We ran rVV10 on pyrite-type palladium diselenide and found that its formation energy is -0.24 eV/atom. We ran DFT-PBEsol on SbTeSe3 (space group P21/m) (at 1.5 GPa) (remark: doubtful: the cell's symmetry or starting geometry may have kept it from a lower structure) and found that its density of states within about 0.2 eV of the Fermi level is 0.345 states/eV per atom. We ran evGW0@r²SCAN on Ge₃Cl₈ (space group F4̄3c) (4 GPa) and found that its calculated smallest direct gap is 6.713 eV. We ran DFT-r2SCAN on In₂Ga₃P₅ (space group Cm) (under uniaxial strain of -1.2% in the [010] direction) and found that its mean electron effective mass is 0.11 m_e. We ran WC on PbHgS₂ (space group P3m1) and found that its formation energy is -0.43 eV/atom. We ran DFT-r2SCAN on Sn₃Pb₃Se₅Te (space group P4mm) (remark: doubtful: the cells may differ in a second way, such as a distortion that only some of them made, so their differences needn't come from the stated change) and found that its calculated band gap is 0.46 eV. When Cu₆Ga (space group R3̄m) is calculated with DFT-r2SCAN, the volume is 11.9 Å³/atom. We ran WC on AgGe (space group P6/mmm) (remark: doubtful) and found that its density of states within about 0.2 eV of the Fermi level is 0.470 states/eV per atom. When Mg₂CdZnTe₄ (space group I4̄2m) is calculated with PET-OMat-S+D3(BJ) (machine-learned potential), the transverse speed of sound in a polycrystal is 1.694 km/s and the elastic Debye temperature is 178.3 K. When SnGeO4 (space group Cmmm) (+1.2% biaxial strain in the (100) plane) is calculated with TPSS, the volume is 11.1 Å³/atom. When In4NP3 (space group P3m1) is calculated with GFN1-xTB (tight binding), the volume is 24.4 Å³/atom. When Mg₃VCo₄ (space group R3̄m) is calculated with DFT-PBEsol, the volume is 12.5 Å³/atom. We ran HSE06+BSE on cubic potassium germanium fluoride and found that its binding energy of the lowest direct exciton is 3.198 eV, its energy of the lowest bright exciton is 6.479 eV and its refractive index at 589 nm with excitons is 1.455. When K2GeF6 (P-3m1) is measured, the refractive index is 1.383 (at 589 nm, middle principal value). We ran DFT-r2SCAN on ZrTiB2 (space group P21/c) and found that its calculated band gap is 0.00 eV. When CdInAsTe (space group R3m) is calculated with SG4, the volume is 31.0 Å³/atom. We ran DFT-PBEsol on Mg₂PbF₆ (space group P3̄1m) and found that its volume is 13.9 Å³/atom. When TiV3Mn8 (space group P-4m2) is calculated with DFT-r2SCAN (remark: doubtful: a missing or small moment may come from starting with too little spin, or none), the formation energy is 0.16 eV/atom. When NaLi₃Au₄Br₈ (space group R3̄m) (biaxially strained by +2.4% in the (0001) plane) is calculated with vdW-DF2, the energy relative to the unstrained cell is 2.960 meV/atom and the mean in-plane stress, positive in tension is 0.610 GPa. We ran DFT-HSE06 on Fe₂CrCSn (space group P4/mmm) (remark: doubtful) and found that its volume is 14.1 Å³/atom. When Au4Ga3Sb3 (space group P3m1) is calculated with DFT-PBEsol (remark: without LO-TO splitting), the highest zone-center phonon frequency is 167 cm-1. We ran DFT-PBEsol on CaFe₇O₁₂ (space group Im3̄) (using the CaZn₇O₁₂ cell parameters) and found that its mean distance to the nearest neighbour is 1.961 Å and its mean distance from the Fe site to its first shell of neighbours is 1.964 Å. We ran DFT-r2SCAN on strontium metatantalate (space group P4/mmm) (biaxially strained by +2% in the (001) plane) and found that its volume is 14.2 Å³/atom. Measurements on unstrained SrTa2O6 (Pnma) find a volume of 13.12 Å³/atom (diffraction). When Fe₆Ga₂N (space group Fm3̄m) is calculated with WC, the calculated band gap is 0.00 eV. We ran DFT-HSE06 on RbSeO₂F (space group P2₁/m) (ε_biax = +1.6% in the (001) plane, all other strains zero) (remark: doubtful) and found that its mean electron effective mass is 1.24 m_e. When ZnCd₃SeTe₃ (space group Amm2) is calculated with DFT-PBEsol, the calculated band gap is 0.57 eV. When MgAgAlSe₃ (space group Cc) is calculated with B1WC, the calculated band gap is 2.29 eV. We ran EAM (force field) on Co2PtNi8 (space group C2/m) and found that its volume is 11.1 Å³/atom. When Pt₃Ge (space group Imma) is calculated with DFT-r2SCAN, the volume is 15.3 Å³/atom. We ran DFT-HSE06 on Li₂MgCdN₂ (space group R3m) and found that its calculated band gap is 1.48 eV. When yttrium orthotantalate (space group Cmc2₁) is calculated with SevenNet-l3i5 (machine-learned potential), the shear modulus (Hill average) is 63.50 GPa, the Young's modulus (Hill average) is 158.6 GPa, the Poisson's ratio (Hill average) is 0.249, the longitudinal speed of sound in a polycrystal is 5.297 km/s, the transverse speed of sound in a polycrystal is 3.062 km/s and the elastic Debye temperature is 423.5 K. In experiments on YTaO4 (P2/c), the Young's modulus is 182 GPa (film, nanoindentation). When cadmium silicon diphosphide (space group I4̄2d) (under uniaxial strain of -1.6% in the [110] direction) is calculated with DFT-r2SCAN, the mean electron effective mass is 0.34 m_e. We ran DFT-HSE06 on AgZn₂GaSe₄ (space group I4̄2m) and found that its calculated band gap is 1.84 eV.